DD-RSH-CAM gives Ca<sub>2</sub>LaFeO<sub>6</sub> in R-3 (remark: not the ground state) a calculated largest spacing between adjacent energy levels near the Fermi level of 1.771 eV, a calculated energy gap between occupied and unoccupied states of 1.771 eV and a largest local spin magnetic moment μ<sub>spin</sub> of 3.635 μ_B.

r2SCAN+rVV10 predicts that CoAuCuSn<sub>3</sub> in P-3m1 has an average DOS within approximately ±0.4 eV of the Fermi level of 0.468 states/eV per atom.

DFT-PBEsol predicts that a neutral O-site vacancy (V<sub>O</sub>) in Cs<sub>5</sub>CuO<sub>2</sub>Te in P4/mmm (supercell size: 36 atoms) has a calculated largest spacing between adjacent energy levels near the Fermi level of 0.503 eV and a calculated energy gap between occupied and unoccupied states of 0.280 eV.

DFT-PBEsol predicts that a thin (110)-oriented layer of Ba<sub>3</sub>Ga<sub>2</sub> (ca. 12 Å thick) has an average DOS within approximately ±0.2 eV of the Fermi level of 0.874 states/eV per atom.

BLYP gives a neutral Zr-site vacancy (V<sub>Zr</sub>) in Mg<sub>3</sub>Zr<sub>2</sub>Ga<sub>3</sub> in Pmmm (supercell size: 32 atoms) an average DOS within approximately ±0.4 eV of the Fermi level of 0.379 states/eV per atom.

r2SCAN+rVV10 gives Ti<sub>2</sub>Co<sub>2</sub>Cu in P4/mbm an average DOS within approximately ±0.2 eV of the Fermi level of 0.755 states/eV per atom.

SevenNet-0 (machine-learned potential) predicts that Au<sub>7</sub>CdInGa<sub>2</sub> in C2 has a volume per atom of 20.0 Å^3/atom.

TM predicts that Sb substituting for S (next to 3 Ta) in HfTaS2Te2 in P3m1 (1 in 8) has an average DOS within approximately ±0.4 eV of the Fermi level of 0.424 states/eV per atom.

DFT-r2SCAN predicts that the MgSc<sub>2</sub>Se (11-20) surface in R-3m (5.4 Å thick film) has an average DOS within approximately ±0.2 eV of the Fermi level of 1.046 states/eV per atom.

DFT-PBEsol predicts that Li<sub>2</sub>ZnCdAs<sub>2</sub> in P-4m2 has a polycrystalline shear modulus in the Voigt-Reuss-Hill approximation of 37.45 GPa, a VRH-averaged elastic modulus E of 91.93 GPa, a C11 of 108.5 GPa, a C12 of 25.12 GPa, a C13 of 35.10 GPa and a C33 of 98.37 GPa.

r2SCAN+SOC predicts that Ta<sub>2</sub>W<sub>6</sub>NbMo in Amm2 has a ΔE<sub>f</sub> of -0.07 eV/atom.

DFT-r2SCAN gives Zn on the Pt site (Zn<sub>Pt</sub>) in Nb<sub>2</sub>Mn<sub>3</sub>Pt in R-3m (1 out of 4) an average DOS within approximately ±0.4 eV of the Fermi level of 1.006 states/eV per atom.

AM05 gives Ga substituting for Si in Mg2Si in Pnma (1 in 16) an average DOS within approximately ±0.4 eV of the Fermi level of 0.262 states/eV per atom.

WC gives the Ni<sub>7</sub>GaP<sub>2</sub> (100) surface in I4/mmm (5.4 Å thick film) an E<sub>vac</sub> − E<sub>F</sub> of 4.42 eV.

PET-OMAD-S+D3(BJ) (machine-learned potential) gives BaAl2S2Se2 in Cccm a ΔE<sub>f</sub> of -1.41 eV/atom.

rMS-RPBEl predicts that a neutral La vacancy (next to 3 As, 1 S and 2 Te) in La4As2TeS in Imma (32-atom cell, from the pure elements) (remark: doubtful: it includes the strain energy of another functional's geometry) has a formation energy of 3.03 eV.

HISS predicts that Sc<sub>3</sub>PtNi<sub>2</sub> in P4/mmm has an average DOS within approximately ±0.2 eV of the Fermi level of 0.489 states/eV per atom.

r2SCAN+SOC gives the (001) surface of Ta2Ru in I4/mmm (4.8 Å film) an E<sub>vac</sub> − E<sub>F</sub> of 3.75 eV.

DFT-HSE06 predicts that a neutral Si vacancy in NiSiP2 in P-4m2 (32-atom cell) has an average DOS within approximately ±0.4 eV of the Fermi level of 0.296 states/eV per atom.

DFT-HSE06 gives neutral Mo on the Ta site (Mo<sub>Ta</sub>) in Ta<sub>2</sub>MoRh<sub>9</sub> in P4/mmm (48-atom cell, chemical potentials of the pure elements) (remark: doubtful: it includes the strain energy of another functional's geometry) a formation energy of 2.31 eV.

MS-B86bl predicts that a neutral As-site vacancy (V<sub>As</sub>) (site 1 of 3) in Ga<sub>8</sub>As<sub>3</sub>Sb<sub>5</sub> in P1 (supercell size: 32 atoms) has an average DOS within approximately ±0.4 eV of the Fermi level of 0.121 states/eV per atom.

DFT-HSE06 predicts that Ba<sub>7</sub>SrPb<sub>2</sub>Te<sub>10</sub> in Amm2 (remark: doubtful: the cell and its end members may not have kept one structure) has a Sr<sub>4</sub>PbTe<sub>5</sub>–Ba<sub>4</sub>PbTe<sub>5</sub> mixing energy (I4/mmm endmembers as reference) of 5.897 meV per atom.

rVV10 gives a neutral Se-site vacancy (V<sub>Se</sub>) (site 1 of 4) in WMoSe<sub>4</sub> in R3m (supercell size: 24 atoms) a calculated largest spacing between adjacent energy levels near the Fermi level of 0.554 eV and a calculated energy gap between occupied and unoccupied states of 0.554 eV. Experiment gives Mo0.5W0.5Se2 (monolayer, P63/mmc) an optical gap of 1.57 eV (monolayer, 300 K, photoluminescence).

DFT-PBEsol gives Cd<sub>4</sub>La<sub>3</sub>GdPd<sub>8</sub> in R-3m a ΔE<sub>f</sub> of -0.64 eV/atom.

DFT-HSE06 predicts that H substituting for O in CaSc2O4 in I41/amd (1 in 16) has a calculated largest spacing between adjacent energy levels near the Fermi level of 5.512 eV and a calculated energy gap between occupied and unoccupied states of 0.000 eV.

SCAN+rVV10 predicts that N substituting for O (site 2 of 2) in LuH2O2Cl in Pnma (12.5% N) has a M<sub>tot</sub> per cell of 1.003 μ_B and a largest local spin magnetic moment μ<sub>spin</sub> of 0.536 μ_B.

DFT-HSE06 gives a neutral In-on-Sb antisite (site 6 of 6) in InGaAl4Sb6 in Pm, no. 6 (48-atom cell) (remark: doubtful: the k-mesh, or the interpolation on it, may be too coarse) a calculated largest spacing between adjacent energy levels near the Fermi level of 0.866 eV.

DFT-r2SCAN predicts that a neutral Cd-site vacancy (V<sub>Cd</sub>) (site 4 of 4) in Cd<sub>4</sub>Zn<sub>4</sub>S<sub>7</sub>Te in Pm (supercell size: 32 atoms) (remark: doubtful: the moment doesn't fit the electron count, so bands are partly filled on this k-mesh) has a M<sub>tot</sub> per cell of 1.333 μ_B and a largest local spin magnetic moment μ<sub>spin</sub> of 0.195 μ_B.

DFT-r2SCAN gives neutral Ti on the Co site (Ti<sub>Co</sub>) in TiCo<sub>2</sub>Al<sub>3</sub> in P4/mmm (24-atom cell, chemical potentials of the pure elements) a formation energy of 1.86 eV.

r2SCAN+rVV10 gives a neutral O-site vacancy (V<sub>O</sub>) (next to 1 Fe and 1 Mn) in Sr<sub>2</sub>MnFeO<sub>6</sub> in P4/mmm (40-atom cell, chemical potentials of the pure elements) a formation energy of 1.69 eV.

DFT-HSE06 gives a (110) film of MgYPdAu (about 12 Å thick) an E<sub>vac</sub> − E<sub>F</sub> of 3.32 eV.

PET-MAD-S 1.6 (machine-learned potential) predicts that the SrSn<sub>5</sub> (010) surface in Immm (10.4 Å thick film) has a γ<sub>surf</sub> of 0.59 J/m^2.